Calculations on Cu$_6$GaSn intermetallic (space group Pmm2) with r2SCAN yield a mean atomic volume of 13 Å³ per atom.

With r2SCAN, we obtain for calcium beryllium oxide (Ca$_{12}$Be$_{17}$O$_{29}$) (space group F$\bar{4}$3m) a mean atomic volume of 12 Å³ per atom. When it is measured, the volume is 11.89 Å³/atom (diffraction).

Calculations on rubidium lead niobium sulfide (RbPbNbS$_4$) (space group P2$_1$/m) with r²SCAN+rVV10 yield a mean atomic volume of 29 Å³ per atom.

With r2SCAN, we obtain for titanium selenide (TiSe) (space group P$\bar{6}$m2) a mean atomic volume of 17 Å³ per atom. In the lab, TiSe (P63/mmc) shows a volume of 17.06 Å³/atom (diffraction).

With r2SCAN, we obtain for Hf$_2$CoIr$_2$CuGa$_2$ (space group P$\bar{4}$m2) a mean atomic volume of 15 Å³ per atom.

With r2SCAN, we obtain for Ti$_6$WRu$_5$ intermetallic (space group Immm) a mean atomic volume of 15 Å³ per atom.

Calculations on Sc$_2$CoRu intermetallic (space group Fm$\bar{3}$m) with r2SCAN yield a mean atomic volume of 16 Å³ per atom.

With r2SCAN, we obtain for Sc$_2$NiZn$_{16}$ intermetallic (space group R3m) a mean atomic volume of 15 Å³ per atom.

Calculations on Na2CeAu2Se4 (space group No. 12) with r2SCAN yield a mean atomic volume of 24 Å³ per atom.

With r²SCAN+rVV10, we obtain for LaZnInTe3 (space group No. 11) a mean atomic volume of 35 Å³ per atom.

With r²SCAN+rVV10, we obtain for CaHgUBr6 (space group P-31c) a mean atomic volume of 41 Å³ per atom.

With r2SCAN, we obtain for La$_3$Al intermetallic (space group Pmmn) a mean atomic volume of 31 Å³ per atom.

With r2SCAN, we obtain for lanthanum magnesium phosphide (La$_6$Mg$_{23}$P) (space group Fm$\bar{3}$m) a mean atomic volume of 26 Å³ per atom. When it is measured, the volume is 26.12 Å³/atom (298 K, diffraction).

Calculations on hafnium palladium antimonide (HfPd$_8$Sb$_2$) (space group Immm) with r2SCAN yield a mean atomic volume of 17 Å³ per atom.

Calculations on ZrTiInAl intermetallic (space group P4mm) with r2SCAN yield a mean atomic volume of 19 Å³ per atom.

Calculations on Cu$_2$ZrTeSe$_2$ (space group C2/m) with r2SCAN yield a mean atomic volume of 22 Å³ per atom.

With r²SCAN+rVV10, we obtain for cesium rubidium plutonium chloride (CsRb$_2$PuCl$_8$) (space group P2/m) a mean atomic volume of 36 Å³ per atom.

Calculations on PdAuBi intermetallic (space group I4mm) with r2SCAN yield a mean atomic volume of 20 Å³ per atom.

Calculations on potassium europium vanadium oxide (KEuVO$_4$) (space group Cmcm) with r2SCAN yield a mean atomic volume of 16 Å³ per atom.

Calculations on Y4InAsTe2 (space group P2/m) with r²SCAN+rVV10 yield a mean atomic volume of 28 Å³ per atom.

Calculations on orthorhombic YP$_5$O$_{14}$ with r2SCAN yield a mean atomic volume of 12 Å³ per atom. Experiment gives YP5O14 (Pnma) a volume of 12.38 Å³/atom (296 K, diffraction).

With r2SCAN, we obtain for Mg$_2$TaPd$_8$ intermetallic (space group C2/m) a mean atomic volume of 15 Å³ per atom.

With r2SCAN, we obtain for tantalum carbide (Ta$_6$C$_5$) (space group P3$_1$12) a mean atomic volume of 12 Å³ per atom.

With r²SCAN+rVV10, we obtain for strontium yttrium silver selenide (SrYAgSe$_3$) (space group Cmcm) a mean atomic volume of 25 Å³ per atom.